Sr21Bi8Br18 (Fm-3m) / HSEsol / calculated minimum vertical gap between the valence and conduction bands: 1.83 eV / theoretical density: 4.38 g cm⁻³ / decomposition energy ΔEd (compound minus competing phases): 29 meV per atom
tetragonal FeInO2F2 (I41md) / hybrid DFT (HSE06) / calculated minimum vertical gap between the valence and conduction bands: 3.58 eV
orthorhombic Ag2SiO3 (P212121) / hybrid DFT (HSE06) / calculated minimum vertical gap between the valence and conduction bands: 2.01 eV / calculated band-gap energy (incl. SOC): 2.00 eV
CsPbVSe4 (P-1) / hybrid DFT (HSE06) / calculated minimum vertical gap between the valence and conduction bands: 2.14 eV / calculated band-gap energy (incl. SOC): 2.02 eV
zircon-type ScVO4 (I41/amd) / hybrid DFT (HSE06) / calculated minimum vertical gap between the valence and conduction bands: 4.16 eV [expt.: optical gap 3.49 eV (77 K, lowest band of the luminescence excitation spectrum)]
LiBaInP2 (P21/c) / HSEsol / calculated minimum vertical gap between the valence and conduction bands: 1.80 eV / calculated band-gap energy (incl. SOC): 1.60 eV / theoretical density: 4.39 g cm⁻³ / decomposition energy ΔEd (compound minus competing phases): -39 meV per atom
LiYZrON2 (P3m1) / hybrid DFT (HSE06) / calculated minimum vertical gap between the valence and conduction bands: 3.66 eV / calculated band-gap energy (incl. SOC): 2.99 eV
triclinic Ag12Au4Te7Se (P1) / DFT (r2SCAN) / calculated minimum vertical gap between the valence and conduction bands: 0.31 eV